K2MgTiO4 (potassium magnesium titanium oxide) (Pmm2); vdW-DF-C09 (remark: doubtful: it includes the strain energy of another functional's geometry); ΔE_f -2.6 eV/atom
BiSbSeTe2, sheet; r2SCAN meta-GGA; effective mass of electrons 0.11 m_e
kyawthuite (BiSbO4) (C2/c), +1% biaxial strain in the (001) plane; DFT (PBEsol); atomic volume 13 Å³ per atom [expt.: unstrained BiSbO4 (C2/c): volume = 12.86 Å³/atom (293 K, diffraction)]
ordered W0.5Mo0.5O3 (Fm-3m), (001) biaxial strain, ε = -2.4%; DFT (PBE); atomic volume 13 Å³ per atom
In3P2As (P3m1), (0001) biaxial strain, ε = +1%; DFT-LDA; unit cell dimension a 4.195 Å; c-axis length 20.39 Å; crystal density 5.144 g/cm^3; ⟨d_NN⟩ 2.549 Å; minimum first-shell distance around In 2.531 Å; d_max from In to its first coordination shell 2.614 Å
InGa2PAs2 (P3m1); DFT (PBEsol); unit cell dimension a 4.045 Å; c-axis length 9.980 Å; crystal density 5.109 g/cm^3; ⟨d_NN⟩ 2.438 Å
L12 Fe3Ga, antiferromagnetic order between adjacent (111) planes; vdW-DF2 (remark: doubtful: it includes the strain energy of another functional's geometry); ΔE relative to the FM-initialized calculation 284.3 meV per Fe atom
AlB3As4 (C2/m); PET-OMat-S (machine-learned potential) (remark: doubtful: it includes the strain energy of another functional's geometry); ΔE_f 0.1 eV/atom
Y4PSe3 (Pm-3m); PET-MAD-S 1.6 (machine-learned potential) (remark: without LO-TO splitting); highest phonon wavenumber at q = 0 (without LO–TO splitting) 238 cm^-1
HgSi4 (Fmmm); DFT (PBEsol); crystal density 5.564 g/cm^3; ⟨d_NN⟩ 2.445 Å; unit cell dimension a 4.813 Å; b 5.931 Å; c-axis length 13.09 Å; average Hg-site bond length (8 nearest neighbors) 3.080 Å
Zn4InCrO7 (P63/mmc); PBE+U; atomic volume 12 Å³ per atom
CaF2 (Fm-3m), -1% biaxial strain in the (001) plane; PET-MAD-S 1.6+D3(BJ) (machine-learned potential); atomic volume 13 Å³ per atom [expt.: unstrained CaF2 (Fm-3m): volume = 13.59 Å³/atom (diffraction)]
orthorhombic perovskite barium metaplumbate, -0.5% [100] uniaxial strain; r2SCAN meta-GGA; d_max from Pb to its first coordination shell 2.178 Å; mean transverse strain ε_trans 0.128 %
K4NiFe2O6 (potassium nickel iron oxide) (C2/m); r2SCAN meta-GGA; maximum site-projected spin moment 2.720 μ_B
Sn2Pb3Si3 (P3m1); LAK (remark: doubtful); D(E) averaged from about 0.2 eV below to about 0.2 eV above E_F 0.249 states/eV per atom
ordered InP0.5As0.5 (P-4m2); HSE06 hybrid DFT; calculated lowest direct bandgap 0.659 eV
YInGaN3 (yttrium indium gallium nitride) (I4mm); PBE0 (remark: doubtful: the step to a band edge, which was taken from another method's bands, may not hold here); calculated lowest direct bandgap 1.810 eV
Si6C5Ge (Cm), +1% biaxial strain in the (001) plane; PET-OMAD-S (machine-learned potential); atomic volume 12 Å³ per atom
anatase titanium dioxide (I4_1/amd), (001) biaxial strain, ε = -3%; r2SCAN meta-GGA; atomic volume 11 Å³ per atom [expt.: unstrained TiO2 (I41/amd): volume = 11.17 Å³/atom (diffraction)]
Al3B5N4P4 (Cm); r2SCAN meta-GGA; calculated E_gap 0.0 eV
WAg intermetallic (Pm-3m); SCAN; D(E) averaged from about 0.2 eV below to about 0.2 eV above E_F 1.139 states/eV per atom; average electron speed at the Fermi level 3.995 10⁵ m/s
BiNbBr8 (bismuth niobium bromide) (C2/m), (001) biaxial strain, ε = -0.75%; DFT-LDA; E(ε) − E(0) 0.535 meV per atom; half-trace of the in-plane stress tensor (compression negative) -0.413 GPa
Hf4CN2 (Cmme), (001) biaxial strain, ε = -0.8%; SevenNet-0 (machine-learned potential); E(ε) − E(0) 1.721 meV per atom; half-trace of the in-plane stress tensor (compression negative) -2.538 GPa
HgPBr (Cm), (001) biaxial strain, ε = +0.75%; DFT-LDA; atomic volume 26 Å³ per atom
Na2Mg2CS (P4mm), -0.75% biaxial strain in the (001) plane; DFT (PBEsol); atomic volume 18 Å³ per atom
L12 TiPd3 (Pm-3m); DFT (PBEsol); unit cell dimension a 3.869 Å; crystal density 10.53 g/cm^3; ⟨d_NN⟩ 2.736 Å [expt.: a = 3.82 Å (diffraction)]
Li2TaNbO6 (R3); PBEsol0; calculated lowest direct bandgap 5.697 eV
Pb2Cd3S4Se (Imm2), (001) biaxial strain, ε = +0.75%; DFT (PBEsol); unit cell dimension a 4.273 Å; b 4.328 Å; c-axis length 31.53 Å; crystal density 5.460 g/cm^3; ⟨d_NN⟩ 2.635 Å; minimum first-shell distance around Pb 2.813 Å
Ga2AlN3 (P3m1); r2SCAN meta-GGA; atomic volume 11 Å³ per atom
c-boron arsenide, sheared by +1.12% between the [110] and [001] axes; CHGNet 0.3.0 (machine-learned potential); E(ε) − E(0) 0.167 meV per atom; shearing stress (τ) 0.400 GPa
silica (I4_1/amd), -2.4% [100] uniaxial strain; RPBE (remark: without LO-TO splitting); highest phonon wavenumber at q = 0 (without LO–TO splitting) 981 cm^-1 [expt.: unstrained SiO2 (P42/mnm): highest zone-centre phonon = 966.2 cm⁻¹ (Raman)]
cubic double perovskite Ba2CaOsO6; rev-vdW-DF2; net spin moment 0.2 μB/atom